Bi2Te2Se (R-3m, rhombohedral), freestanding sheet, 2 layers
functional: PBE0@PBE
ionization potential: 5.47 eV

tantalum niobium oxide (TaNbO4) (Pmmm, orthorhombic)
functional: r2SCAN meta-GGA
formation energy: -2.82 eV/atom

tantalum tungsten nitride (TaWN2) (Imm2, orthorhombic), (100)-oriented surface, 5.8 Å film
functional: GGA-PBE
mean distance to the nearest neighbour: 2.106 Å
distance between the film's outermost nuclei: 4.208 Å
shortest distance between two atoms: 2.064 Å

rutile magnesium fluoride, (001)-oriented surface, 7.5 Å film
functional: r²SCAN+D3(BJ)
electron affinity: 1.27 eV

B1 tantalum monocarbide, (001)-oriented surface, 6.7 Å film
functional: GGA-PBE
theoretical band gap: 0.00 eV

calcium cadmium silicide (CaCd3Si) (P4/nmm, tetragonal)
functional: rSCAN
density of states within about 0.4 eV of the Fermi level: 0.346 states/eV per atom

yttrium silver selenide (YAgSe2) (P3m1, trigonal)
functional: PET-OMAD-S+D3(BJ) (machine-learned potential)
volume: 24.3 Å³/atom

In2NAs (P3m1), (11-20) surface, 3.9 Å film
functional: PET-OMat-S (machine-learned potential)
surface energy: 0.21 J/m2

GeSiC (P3m1, trigonal), (11-20)-oriented surface, 8.3 Å film
functional: GGA-PBE
work function: 4.33 eV

In3GaPSb2As (Pmm2, orthorhombic)
functional: GGA-PBEsol
density: 5.448 g/cm³
mean distance to the nearest neighbour: 2.578 Å
lattice constant a: 4.331 Å
lattice constant b: 8.725 Å
lattice constant c: 6.159 Å
mean distance from As to its 4 nearest neighbours: 2.605 Å

hafnium zirconium oxide (HfZr3O8) (Amm2, orthorhombic), neutral V_O (site 3 of 6), 24-atom cell
functional: HSE06@PBE
theoretical widest gap near the Fermi level: 3.708 eV
theoretical gap between filled and empty levels: 2.154 eV

CoFe intermetallic (Cmmm, orthorhombic)
functional: GGA-PBE
magnetic moment: 2.19 μB/atom
experiment: CoFe (ordered CsCl type, Pm-3m): saturation moment per atom = 2.5 μB (298 K, atomically ordered, approximate value)

CaIrS2O (Cmcm, orthorhombic)
functional: GGA-PBE
energy of mixing from CaIrO3 and CaIrS3 in the Cmcm structure: 70.47 meV/atom

wurtzite gallium(III) nitride, S_N, 1 in 18
functional: GGA-PBE
theoretical widest gap near the Fermi level: 1.488 eV
theoretical gap between filled and empty levels: 0.000 eV
experiment: undoped GaN (wurtzite, P63mc): band gap = 3.39 eV (298 K)

RhCoAl2 intermetallic (P4/mmm, tetragonal), (110)-oriented surface, 4.2 Å film
functional: GGA-PBEsol
remark: doubtful: it includes the strain energy of another functional's geometry
surface energy: 2.43 J/m2

indium(III) sulfide (In2S3) (R-3, rhombohedral), (11-20)-oriented surface, 9.7 Å film
functional: HSE06 hybrid DFT
theoretical band gap: 2.19 eV
experiment: bulk In2S3 (I41/amd): band gap = 2.12 eV (powder, optical characterisation)

zinc-blende ZnO, (110)-oriented surface, 6.4 Å film
functional: PBE0@PBE
theoretical smallest direct gap: 3.760 eV
experiment: bulk ZnO (zinc blende, F-43m): band gap = 3.27 eV

MgAu2PbSn2 intermetallic (R3m, rhombohedral), Ge_Sn (3-fold site), 12.5% Ge
functional: GGA-PBE
density of states within about 0.4 eV of the Fermi level: 0.384 states/eV per atom

Hf2CN (C2/m, monoclinic), neutral V_Hf (site 1 of 3), 24-atom cell
functional: GGA-PBE
density of states within about 0.4 eV of the Fermi level: 0.295 states/eV per atom

tetragonal cesium superoxide, (100)-oriented surface, 11.2 Å film
functional: GGA-PBE
density of states within about 0.2 eV of the Fermi level: 2.252 states/eV per atom

IrO2, (001) film, about 10 Å thick
functional: GGA-PBEsol
density of states within about 0.2 eV of the Fermi level: 0.653 states/eV per atom

ZrTiSi2 (Pmn21)
functional: GGA-PBE
formation energy: -0.84 eV/atom

Ga7P5As2 (Cm), Ge substituting for P (site 5 of 5), 1 in 15
functional: GGA-PBE
theoretical widest gap near the Fermi level: 0.720 eV
theoretical gap between filled and empty levels: 0.000 eV

fluorite-type platinum dialuminide, (111)-oriented surface, 13.6 Å film
functional: PW91
work function: 4.20 eV

SrSc2HfGe2 (I4mm)
functional: SevenNet-l3i5 (machine-learned potential)
elastic constant C44: 22.25 GPa

Ba2Te3 (I41md), (110) surface, 4.7 Å film
functional: WC
ionization potential: 4.08 eV

thorium bismuth selenide (ThBiSe) (P4/nmm, tetragonal), (101)-oriented surface, 11.6 Å film
functional: r²SCAN+rVV10
work function: 3.99 eV

calcium chloride (CaCl2), (111)-oriented film, about 8 Å thick, with Br for the outermost Cl
functional: r2SCAN meta-GGA
theoretical band gap: 5.51 eV

GaAl4Sb5 (R3m), (11-20) surface, 8.7 Å film
functional: MACE-MPA-0+D3(BJ) (machine-learned potential)
surface energy: 0.71 J/m2

ilmenite-type MnNiO3 (R-3), Mg substituting for Mn, 25% Mg
functional: r2SCAN meta-GGA
remark: not the ground state
net spin moment of the cell: 15 μB
largest spin moment on one atom: 3.063 μB

gallium aluminum oxide (GaAl3O6) (R3, rhombohedral), Si_Ga, 1 in 4
functional: PET-OMat-S+D3(BJ) (machine-learned potential)
substitution energy: -0.48 eV

Sc4C3N (Pm-3m, cubic)
functional: r²SCAN+D3(BJ)
volume: 12.3 Å³/atom